DFT results

When Co2Ni3Pt3 in Cm, no. 8 is calculated with r2SCAN meta-GGA, the mean atomic volume is 12.7 Å³/atom.
When Hf4Se8Te2W in P3m1, no. 156 is calculated with r2SCAN+rVV10, the mean atomic volume is 25.3 Å³/atom.
We ran r2SCAN meta-GGA on Sn3Si6C in Imm2 (+0.5% biaxial strain in the (001) plane) and found that its mean atomic volume is 21.9 Å³/atom.
When N4NbZr4 in I4/m, no. 87 is calculated with MACE-MPA-0 (machine-learned potential), the mean atomic volume is 13.1 Å³/atom.
We ran DFT (PBEsol) on NbPd2 in Immm, no. 71 (3 GPa) and found that its mean atomic volume is 15.1 Å³/atom.
We ran WC on zincblende SeZn in F-43m, no. 216 and found that its mean atomic volume is 22.3 Å³/atom. Experiment gives SeZn (F-43m) a volume of 22.55 Å³/atom (diffraction).
When Mg2OSc6 in Fm-3m, no. 225 is calculated with DFT (PBEsol), the mean atomic volume is 20.2 Å³/atom.
When C3W4 in R-3m, no. 166 is calculated with MACE-MPA-0 (machine-learned potential), the mean atomic volume is 11.2 Å³/atom.
We ran DFT (PBEsol) on Fe2Hf4IrRh in P4/mmm, no. 123 and found that its mean atomic volume is 16.0 Å³/atom.
When Cd4S2SeTe in Amm2, no. 38 is calculated with PET-OMat-S+D3(BJ) (machine-learned potential), the mean atomic volume is 28.3 Å³/atom.
When Fe7PdPt4 in P-1, no. 2 is calculated with DFT (PBEsol), the mean atomic volume is 13.1 Å³/atom.
When Al6Ru2Ta in Fmmm, no. 69 is calculated with PET-OMat-S (machine-learned potential), the mean atomic volume is 15.0 Å³/atom.
When Ni2Sn3 in P-3m1, no. 164 is calculated with PET-OMat-S (machine-learned potential), the mean atomic volume is 19.5 Å³/atom.
We ran r2SCAN meta-GGA on Ag3Ga2LaO6 in C2/m, no. 12 (uniaxial strain ∥ [100]: -2%) and found that its mean atomic volume is 13.8 Å³/atom.
When YCu2P2Te2O4 in I4/mmm is calculated with rev-vdW-DF2, the mean atomic volume is 15.7 Å³/atom.
We ran DFT (PBEsol) on Cs2PSbZn2 in P-6m2, no. 187 (ordered P-6m2 structure with 0% unlike-atom pairs) and found that its mean atomic volume is 31.7 Å³/atom.
We ran AM05 on BeHg3Se2Te2 in Pmm2, no. 25 and found that its mean atomic volume is 28.6 Å³/atom.
When 2H-BaNiO3 ((0001) plane strained biaxially by +1%) is calculated with DFT (PBEsol), the mean atomic volume is 13.1 Å³/atom. Experiment gives unstrained BaNiO3 (P63/mmc) a volume of 13.20 Å³/atom (diffraction).
When TiSi4C5 in R3m (+1% uniaxial strain along [1-100]) is calculated with PET-OMat-S (machine-learned potential), the mean atomic volume is 11.1 Å³/atom.
We ran HSE06 hybrid DFT on Ag6Au2Bi in Immm, no. 71 and found that its mean atomic volume is 19.0 Å³/atom.
When Au6MgPt in I4/mmm, no. 139 is calculated with MACE-MPA-0 (machine-learned potential), the mean atomic volume is 17.6 Å³/atom.
We ran HSE06 hybrid DFT on Ca3Cu4Sr in P3m1, no. 156 and found that its mean atomic volume is 28.7 Å³/atom.
We ran PET-MAD-S 1.6 (machine-learned potential) on In7Pb5 in Pmm2, no. 25 ((001) plane strained biaxially by +0.75%) and found that its mean atomic volume is 28.4 Å³/atom.
We ran PET-OMat-S (machine-learned potential) on RuSeTe in P2/m, no. 10 and found that its mean atomic volume is 21.2 Å³/atom.